DFT results

| crystal | symmetry | theory | result | experimental value |
|---|---|---|---|---|
| PaAs2 | P4/nmm | PBEsol, Reuss's bound at 300 K | Reuss lower bound on the bulk modulus at T = 300 K from GGA-PBEsol 114 GPa | - |
| RbMgBr3 | P6_3/mmc | r²SCAN+rVV10 | formation energy -1.8 eV/atom | - |
| GaPN2 | Pc | a fit to the RPA's screening (on r²SCAN's bands) | inverse screening length μ 1.37 Å⁻¹ | - |
| LuSBr | Pmmn | HSE06+D3 | net magnetic moment μ 0.0 μB per atom | - |
| Li2AgIn | F-43m | DFT-r2SCAN | Allen-Dynes logarithmic average frequency ωln calculated with the r2SCAN functional 12.1 meV; clean-limit London penetration depth (r2SCAN) 31 nm; clean-limit coherence length (r2SCAN) 4668 nm; r2SCAN-calculated λ × mean-squared phonon energy 173 meV² | - |
| Ge2Sb2Te5 | P3m1 | r²SCAN+D4, averaged at 300 K | ⟨mh*⟩ 0.16 m_e | - |
| Ba13Sn8Si6As22 | I-42m | r²SCAN+rVV10 | atomic volume 29 Å³/atom | volume = 29.01 Å³/atom (296 K, diffraction) |
| Li2NpS3 | Cmmm | DFT-r2SCAN | atomic volume 22 Å³/atom | - |
| LiScMgSb2 | P3m1 | DFT-r2SCAN | static dielectric constant 25 | - |
| Sr2CdSb2 | Cmc21 | DFT-HSE06 | formation energy -1.0 eV/atom | - |
| Be(N3)Cl | Pmma | r²SCAN+rVV10 | atomic volume 14 Å³/atom | - |
| Ge3TeI2Br2 | Cm | r²SCAN+rVV10 | density ρ 5.05 g/cm^3; cohesive energy of the solid 2.88 eV/atom | - |
| ordered W0.4Mo0.6Se0.4S1.6 | P3m1 | DD-r²SCANH with spin-orbit coupling | bandgap difference (lowest direct − fundamental, DD-r2SCANH) 0.00 eV | - |
| AuGaCl4 | I4/mcm | DFT-HSE06 | theoretical electronic band gap 0.8 eV | - |
| MgZnGeTe3 | P3m1 | r²SCAN+rVV10 | density ρ 5.05 g/cm^3; energy above the lowest-energy combination of other phases 70 meV atom⁻¹; cohesive energy of the solid 2.99 eV/atom | - |
| BaAlSi | P6_3/mmc | linear response in PBEsol | electron-phonon coupling parameter λel-ph 0.58 | - |